DFT results

* Rh5B4 (P63/mmc), -1.5% uniaxial strain along [11-20]: PBEsol volume 11 Å³ per atom [experimental value: unstrained Rh5B4 (P63/mmc): volume 10.72 Å³/atom (diffraction)]
* Ag2GaAlS4 (I-4, #82): PBEsol volume 21 Å³ per atom
* TiW2NbO8 (P2/m): PBEsol volume 11 Å³ per atom
* IrPtNi2Si4 (Pm, #6): PBEsol volume 13 Å³ per atom
* LiOH (P4/nmm, #129), -1% biaxial strain in the (001) plane: r2SCAN+D4 volume 8 Å³ per atom [experimental value: unstrained LiOH (P4/nmm): volume 9.08 Å³/atom (diffraction)]
* WMo2VS8 (Pmm2, #25), -2.25% biaxial strain in the (100) plane: GFN1-xTB (tight binding) volume 16 Å³ per atom
* antifluorite Li2Se: MACE-MPA-0 (machine-learned potential) volume 18 Å³ per atom [experimental value: volume 18.05 Å³/atom (diffraction)]
* GeSiO4 (Imm2): PBE volume 19 Å³ per atom
* beta-Li3PO4: BLYP volume 10 Å³ per atom [experimental value: volume 9.72 Å³/atom (diffraction)]
* CuGaSeTe (P3m1, #156): PBEsol volume 24 Å³ per atom
* Na2Be2O3 (P2_1/c, #14): PBEsol volume 9 Å³ per atom
* Si3CO8 (P1, #1): PBEsol volume 14 Å³ per atom